* orthorhombic SeSn (space group Pnma, No. 62), 2D form, 3 layers: HSE06@PBE calculated energy band gap 1.20 eV; vs lab value: SeSn (alpha phase monolayer, staggered black-phosphorus type, Pnma): band gap 2.12 eV (monolayer, film, 4.2 K, scanning tunneling spectroscopy)
* trigonal BaCd2Sb2 (space group P-3m1, No. 164), (11-20) face, 4.9 Å film: PBE+D4 conduction band minimum below the vacuum level 3.00 eV
* monoclinic AlB3Ga2N6 (space group Cm, No. 8): LDA calculated minimum direct band gap 3.805 eV
* hexagonal In (space group P6_3/mmc, No. 194): PBE DOS within ~0.2 eV of EF 0.487 states/eV per atom
* RbLaS2 (space group R-3m), neutral La-on-Rb antisite, under -2% of biaxial strain in the (0001) plane, 28-atom cell: PBE (remark: doubtful) net magnetic moment of the simulation cell (spin only) 0.495 μB, maximum atom-resolved spin moment 0.079 μB
* trigonal Ge2Sc2Te5 (space group P-3m1, No. 164), neutral point defect V_Ge, 36-atom cell: rVV10 calculated largest Eg near the Fermi energy 0.750 eV, calculated ε(lowest unoccupied) − ε(highest occupied) 0.000 eV
* CrMnAs2, (010) film, about 12 Å thick (on the ordered crystal's own axes): revPBE magnetic moment 1.00 μB per atom
* trigonal Al2Ni3Ti (space group P-3m1, No. 164): PBEsol DOS within ~0.2 eV of EF 0.389 states/eV per atom
* PbGe11 (space group P3m1), Sb substituting for Pb, 1 in 4: PBEsol a 4.064 Å, c 20.23 Å, average nearest-neighbor distance at the 4-coordinate dopant site 2.644 Å, per-atom volume change ΔV/V0 -0.081 %
* orthorhombic Ag6InSn (space group Pmm2, No. 25), point defect Mg_In, 1 in 4: LDA (remark: doubtful: it includes the strain energy of another functional's geometry) ΔE_sub -0.88 eV
* GeSi5N8 (space group Pm), C substituting for N (site 1 of 8), 1 in 16: PBEsol+D3(BJ) net magnetic moment of the simulation cell (spin only) 1 μB, maximum atom-resolved spin moment 0.672 μB
* trigonal N3Ti2Zr (space group P-3m1, No. 164): PBEsol a 3.061 Å, c 7.488 Å, density 6.258 g/cm^3, mean nearest-neighbour (NN) spacing 2.145 Å, minimum nearest-neighbour distance 2.125 Å
* ZrSiO4 (space group P2): r2SCAN (remark: doubtful: it includes the strain energy of another functional's geometry) formation energy from the elements -3.23 eV atom⁻¹; vs lab value: ZrSiO4 (zircon, I41/amd): formation enthalpy -2033.4 kJ/mol, or -3.5125 eV/atom (298 K)
* rhombohedral ordered Hg0.5Mg0.5Se0.5Te0.5 (space group R3m, No. 160), (11-20) face, 13.5 Å film: PBE conduction band minimum below the vacuum level 4.26 eV
* delta-H2Ti: r²SCAN+rVV10 (remark: doubtful: it includes the strain energy of another functional's geometry) formation energy from the elements -0.57 eV atom⁻¹; vs lab value: formation enthalpy -144 kJ/mol (cubic, 298 K)
* HfSnS2Se2 (space group P2/m): SevenNet-0+D3(BJ) (machine-learned potential) average volume per atom 23.0 A^3/atom
* BaCaTi2O6 (space group Pmm2), Pb substituting for Ca, 1 in 4: PBE a 3.885 Å, unit cell dimension b 7.777 Å, c 4.403 Å, average nearest-neighbor distance at the 4-coordinate dopant site 2.504 Å, per-atom volume change ΔV/V0 1.222 %
* SiO2 (space group Cc), (010) surface, 13.1 Å film: HSE06@PBE calculated energy band gap 3.69 eV; vs lab value: bulk SiO2 (phase not stated): band gap 9.0 eV (indirect)
* AgAl3, (010) thin film, about 12 Å thick ({110} on the underlying cubic axes): PBE (remark: doubtful) DOS within ~0.2 eV of EF 0.473 states/eV per atom
* rhombohedral BiNaS2 (space group R-3m, No. 166), (11-20) face, 8.1 Å film: r2SCAN γ_surf 0.41 J m⁻²
* cubic CuNi3 (space group Pm-3m, No. 221): PBE DOS within ~0.4 eV of EF 1.331 states/eV per atom, spin polarisation near the Fermi level -50.48 %, maximum atom-resolved spin moment 0.494 μB, intraband plasma frequency ωp (isotropic average) 5.763 eV, direction-averaged ρλ 6.511 10⁻¹⁶ Ω m², alloy formation energy referenced to the Fm-3m phases of nickel and copper 34.23 meV atom⁻¹
* zinc blende Sn0.5Ge0.5, (110) face, 10.8 Å film, hydrogen-capped: HSE06 calculated minimum direct band gap 1.294 eV
* BN (space group P-6m2), sheet, 5 layers: r²SCAN+rVV10 calculated energy band gap 4.93 eV; vs lab value: BN (P-6m2): optical gap 6.15 eV (nanostructure, 1 layer, 4 K, deep-UV reflectance contrast)
* rhombohedral Sb2SeTe2 (space group R3m, No. 160), 2D form, 1 layer: r²SCAN+D3(BJ) cleavage energy 0.36 J m⁻²